According to PET-OMat-S (machine-learned potential), MnFe₂PtNi₈ intermetallic in Pmm2, No. 25 has a softest optical mode frequency at q = 0 (negative if unstable) of 94.03 1/cm. At the CHGNet 0.3.0 (machine-learned potential) level, hexagonal WN in P6̄m2, No. 187 shows a softest optical mode frequency at q = 0 (negative if unstable) of 227.8 1/cm. At the PET-OMAD-S+D3(BJ) (machine-learned potential) level, a sheet of BiSbTe3 (+1.5% biaxial strain in its plane) shows a softest optical mode frequency at q = 0 (negative if unstable) of 43.06 1/cm. According to optB88-vdW, Na3As in Fm-3m (-1% uniaxial strain along [110]) has a softest optical mode frequency at q = 0 (negative if unstable) of 96.41 1/cm. At the PET-MAD-S 1.6 (machine-learned potential) level, scandium zinc boride (ScZn₃B) in Pm3̄m, No. 221 shows a softest optical mode frequency at q = 0 (negative if unstable) of -172.0 1/cm. At the PET-MAD-S 1.6 (machine-learned potential) level, Sb₅As₃ in Cm, No. 8 (remark: doubtful: it relaxed to a cell whose proportions differ from the given one's by over 8%) shows a softest optical mode frequency at q = 0 (negative if unstable) of 44.51 1/cm. According to DFT-PBEsol, magnesium zinc oxide (Mg₂ZnO₃) in I4/mmm, No. 139 (biaxially strained by -0.8% in the (001) plane) has a softest optical mode frequency at q = 0 (negative if unstable) of 162.5 1/cm, an average ε∞ of 3.823, a directionally averaged long-wavelength refractive index of 1.955 and a birefringence (ne − no) of -0.018. At the DFT-PBEsol level, GeO₂ in I4₁/amd, No. 141 shows a softest optical mode frequency at q = 0 (negative if unstable) of 191.4 1/cm, an average ε∞ of 4.037, a directionally averaged long-wavelength refractive index of 2.009 and a birefringence (ne − no) of 0.012. In the lab, GeO2 (P42/mnm) shows an electronic permittivity of 4.4 (along c). In the lab, GeO2 (amorphous) shows a refractive index of 1.607 (at 589 nm). In the lab, GeO2 (hexagonal, P3121) shows a size of the birefringence of 0.04. At the SevenNet-0 (machine-learned potential) level, cadmium tin oxide (CdSnO₃) in R3c, No. 161 shows a softest optical mode frequency at q = 0 (negative if unstable) of 91.02 1/cm. At the DFT-r2SCAN level, rock-salt KF (biaxially strained by +2.4% in the (001) plane) shows a softest optical mode frequency at q = 0 (negative if unstable) of 161.0 1/cm. According to PET-OMat-S (machine-learned potential), manganese selenide (MnSe) in P6₃/mmc, No. 194 (-0.5% uniaxial deformation along [0001]) has a softest optical mode frequency at q = 0 (negative if unstable) of 130.3 1/cm. According to DFT-r2SCAN, LaGe3 in Pm-3m has a softest optical mode frequency at q = 0 (negative if unstable) of -81.69 1/cm. According to DFT (LDA), a free-standing 2D crystal of SnSeTe has a softest optical mode frequency at q = 0 (negative if unstable) of 39.05 1/cm. At the MACE-MPA-0+D3(BJ) (machine-learned potential) level, In₄NPAs₂ in I4̄, No. 82 shows a softest optical mode frequency at q = 0 (negative if unstable) of 57.78 1/cm. According to PET-OMat-S (machine-learned potential), mercury zinc telluride (Hg₂ZnTe₃) in C2, No. 5 (biaxially strained by +2% in the (100) plane) has a softest optical mode frequency at q = 0 (negative if unstable) of 19.58 1/cm. At the DFT (LDA) level, gallium indium arsenide (GaInAs₂) in P3m1, No. 156 (with the lattice vectors of GaInP₂) shows a softest optical mode frequency at q = 0 (negative if unstable) of 14.68 1/cm. According to PET-MAD-S 1.6 (machine-learned potential), niobium tungsten molybdenum silicide (NbWMoSi₆) in Fmm2, No. 42 has a softest optical mode frequency at q = 0 (negative if unstable) of 151.5 1/cm. According to DFT-PBE, a free-standing 2D crystal of tin selenide (SnSe) (+1.2% equibiaxial in-plane strain) has a softest optical mode frequency at q = 0 (negative if unstable) of 47.41 1/cm. At the DFT-PBE level, α-Al2S3 in P61 shows a softest optical mode frequency at q = 0 (negative if unstable) of 57.03 1/cm and an average ε∞ of 4.905. According to DFT-r2SCAN, indium gallium aluminum nitride (InGaAlN₃) in Cm, No. 8 has a softest optical mode frequency at q = 0 (negative if unstable) of 139.8 1/cm. According to Stillinger-Weber (force field), Hg₆S₅Se in P4̄m2, No. 115 has a softest optical mode frequency at q = 0 (negative if unstable) of 34.35 1/cm. According to DFT-PBE, Li2TaNbO6 in R-3 has a softest optical mode frequency at q = 0 (negative if unstable) of -124.2 1/cm. At the PET-OMat-S (machine-learned potential) level, KCu2BN2 in I4/mmm shows a softest optical mode frequency at q = 0 (negative if unstable) of -104.4 1/cm. According to DFT-PBE, tantalum niobium carbide (TaNbC₂) in P6̄m2, No. 187 has a softest optical mode frequency at q = 0 (negative if unstable) of 108.5 1/cm.